Simulation summary

compound & space group & case & experiment & method & result \\
\hline
MoO3 & Cmcm & - & MoO3 (Pnma): volume = 12.68 Å³/atom (293 K, diffraction) & PBEsol & average volume per atom 14.1 Å³/atom \\
ScVSi2S2 & P4mm & neutral S vacancy (next to 4 Sc and 1 V), 24-atom cell & - & PBEsol & electronic DOS in a window of about ±0.4 eV centered on the Fermi energy 0.530 states/eV per atom; spin polarization near the Fermi level 7.53 %; M$_{tot}$ per cell 0.933 Bohr magnetons; largest single-site spin moment (m$_{max}$) 0.461 Bohr magnetons \\
orthorhombic Ca$_3$Al$_2$Ge$_2$ & Immm, no. 71 & neutral native germanium interstitial, 35-atom cell & - & PBE & maximum displacement of a host atom from its unrelaxed position 1.248 Å \\
CuSnO2 & P4mm & Au substituting for Cu, 1 in 8 & - & PBE+D3(BJ) & lattice constant a 3.886 Å; length of lattice vector c 4.093 Å; avg. dopant–NN distance (4 neighbors) 2.059 Å; per-atom volume change ΔV/V$_0$ 2.691 % \\
CdCl2 & R-3m & sheet, 1 layer & - & LDA & EA 4.47 eV \\
monoclinic La$_3$Ag$_4$Sn$_4$ & C2/m, no. 12 & yttrium on the lanthanum site (6-fold site), 1 in 9 & - & PBEsol & electronic DOS in a window of about ±0.4 eV centered on the Fermi energy 0.295 states/eV per atom \\
tetragonal CoZrP$_2$ & P4/nmm, no. 129 & - & - & PBE & lattice constant a 3.596 Å; length of lattice vector c 8.912 Å; theoretical density 6.114 g/cm³; ⟨d$_{NN}$⟩ 2.440 Å; minimum nearest-neighbour distance 2.239 Å \\
Ga2Te3 & Cc & (010) surface, 19.3 Å film & - & HSE06@PBE & calculated E$_g$^dir 1.574 eV \\
TaWMo & - & (100) film, about 8 Å thick (on the ordered crystal's own axes), with Ti for the outermost Mo & - & PBEsol & calculated bandgap energy 0.00 eV \\
Si$_4$H & - & sheet & - & PBEsol & EA 3.87 eV \\
Ga$_6$Te$_3$Se$_2$S & - & sheet & - & MACE-MPA-0 (machine-learned potential) & ΔE$_{mix}$ vs. isostructural 2D Ga$_2$TeSe and 2D Ga$_2$TeS -0.587 meV per atom \\
orthorhombic Na$_2$LiN$_3$O$_6$ & Imm2, no. 44 & - & - & PBEsol & isotropic aggregate V$_S$ 1.942 km/s; Debye characteristic temperature from elastic data 283.4 K \\